formula	symmetry	system	functional	remark	result	experiment
CuInTe2	R-3m	-	PET-OMat-S (machine-learned potential)	without LO-TO splitting	highest optical phonon frequency at Γ 128 1/cm	-
CaTiAsBr	Pmm2	on the lattice of CaTiAsI	GGA-PBEsol	-	mean Fermi speed 1.910 10⁵ m/s; maximum spin magnetic moment on a single atom 1.278 μ_B	-
TaHfN2	No. 187	-	GGA-PBEsol	-	average volume per atom 11 A^3/atom	-
TiNi2Zn	Pmmm	-	PET-OMat-S (machine-learned potential)	-	VRH shear modulus G 41.92 GPa; isotropic Young's modulus in the Voigt–Reuss–Hill (VRH) scheme 115.0 GPa; Poisson's ratio from the Hill-averaged bulk and shear moduli 0.372; aggregate compressional wave velocity VP 5.243 km/s; speed of sound (shear waves, polycrystal) 2.368 km/s; Debye temperature (elastic) 339.8 K	-
ordered PbS0.2Te0.8	No. 160	-	SCAN	-	CBM effective mass 0.41 mₑ	-
ScAl3O6	R3	-0.5% biaxial strain in the (0001) plane	GGA-PBEsol	doubtful	hole effective mass (harmonic mean over directions) 2.886 mₑ	-
Sn2Si4C3Ge3	No. 156	+2.4% biaxial strain in the (0001) plane	DFT-LDA	-	density of states N(E) averaged over approximately EF ± 0.4 eV 0.176 states/eV per atom	-
ordered TiVW0.5Mo0.5	No. 12	-	GGA-PBE	-	average Ti-site bond length (16 nearest neighbors) 3.047 Å	-
VYAs2	No. 123	-3% biaxial strain in the (001) plane	GGA-PBEsol	-	unit cell dimension a 3.747 Å; length of lattice vector c 5.461 Å; calculated density 6.275 g/cm^3; mean NN distance 2.649 Å; minimum distance from Y to its nearest neighbors 2.649 Å; largest Y–ligand distance in the first coordination shell 2.730 Å	-
Ba2ZrTaO6	P4/mmm	-	LAK	doubtful: it includes the strain energy of another functional's geometry	ΔHf -3.4 eV atom⁻¹	-
cubic Cs3AlF6	Fm-3m	-0.5% uniaxial strain along [110]	PET-MAD-S 1.6 (machine-learned potential)	-	average volume per atom 20 A^3/atom	unstrained Cs3AlF6 (Fm-3m): volume 20.26 Å³/atom (diffraction)
iron trigallide	No. 136	+2.4% biaxial strain in the (001) plane	GGA-PBEsol	-	calculated energy gap 0.3 eV	-
lead cobalt tungstate	No. 12	-	PBE+U	-	calculated Eg sampled on the k-grid (possibly larger than the full-zone gap, set to 0 when less than 0.1 eV) 2.28 eV	-
rock-salt LaP	Fm-3m	+2.4% biaxial strain in the (001) plane, other dimensions held	RPBE	-	E_strain 16.32 meV per atom; average in-plane stress (σxx + σyy)/2 (tensile > 0) 3.587 GPa	-
Ge2BiGaTe5	No. 156	-	rev-vdW-DF2	-	ΔHf -0.1 eV atom⁻¹	-
PdHf2	No. 139	-	optB88-vdW	-	average volume per atom 19 A^3/atom	volume 19.48 Å³/atom (diffraction)
Cu2Al3	No. 164	-	EAM (force field)	-	average volume per atom 16 A^3/atom	-
bixbyite alumina	No. 206	-	GGA-PBE	-	average volume per atom 9 A^3/atom	Al2O3 (R-3c): volume 8.49 Å³/atom (diffraction)
MoSTe	No. 160	+2.4% biaxial strain in the (0001) plane	PBE+D3(BJ)	without LO-TO splitting	highest optical phonon frequency at Γ 403 1/cm	-
hexagonal lithium peroxide	No. 194	+1.5% biaxial strain in the (0001) plane, other dimensions held	DFT-LDA	-	ε∞ (isotropic average) 3.189; zero-frequency electronic refractive index (directional average) 1.786; optical birefringence (extraordinary minus ordinary) 0.320	-
SnCsI2Br	No. 123	Pmmm order	GGA-PBEsol	doubtful: the gap is so narrow that the bands may be crossed or inverted	calculated energy gap 0.1 eV	SnCsI2Br (phase not stated): optical gap 1.37 eV (Tauc plot)
cubic cesium cadmium chloride	-	-	GW (G₀W₀@PBE)	-	calculated energy gap 3.4 eV	CsCdCl3 (P63/mmc): optical gap 4.75 eV (optical absorption)
Cs3RbF4	Cmmm	-	GGA-PBE	-	CBM effective mass 0.44 mₑ	-
ordered AlP0.5As0.5	No. 160	-0.5% biaxial strain in the (0001) plane	GFN1-xTB (tight binding)	-	average volume per atom 21 A^3/atom	-
KCuNbN2	P-4m2	-	PET-OMat-S (machine-learned potential)	-	bulk modulus 55 GPa	-
Mo3NbN4	No. 187	-	PET-MAD-S 1.6 (machine-learned potential)	-	average volume per atom 10 A^3/atom	-
silver aluminate	No. 194	+3% biaxial strain in the (0001) plane	GGA-PBEsol	without LO-TO splitting	highest optical phonon frequency at Γ 746 1/cm	unstrained AgAlO2 (3-layer polytype, R-3m): highest zone-centre phonon 711 cm⁻¹ (powder, Raman)
YLa5O9	No. 156	+2.4% biaxial strain in the (0001) plane, other dimensions held	GGA-PBE	-	E_strain 16.90 meV per atom; average in-plane stress (σxx + σyy)/2 (tensile > 0) 6.817 GPa	-
NiCoFe	No. 10	+1.6% uniaxial strain along [001]	GGA-PBE	-	density of states N(E) averaged over approximately EF ± 0.2 eV 0.832 states/eV per atom; spin polarisation near the Fermi level -63.19 %; maximum spin magnetic moment on a single atom 2.663 μ_B; E_strain 2.616 meV per atom; uniaxial stress σ (positive in tension) 4.731 GPa	-
CdRbGeAs2	No. 2	-	DFT-LDA	doubtful	hole effective mass (harmonic mean over directions) 0.795 mₑ	-
Hf2N2S	No. 194	-3% biaxial strain in the (0001) plane	PET-OMat-S (machine-learned potential)	-	min. optical phonon freq. at Γ (imag. as negative) 53.21 1/cm	-
KSb2	No. 227	on the lattice of KBi2	MACE-MPA-0 (machine-learned potential)	-	aggregate compressional wave velocity VP 2.495 km/s; speed of sound (shear waves, polycrystal) 1.262 km/s; Debye temperature (elastic) 126.6 K	-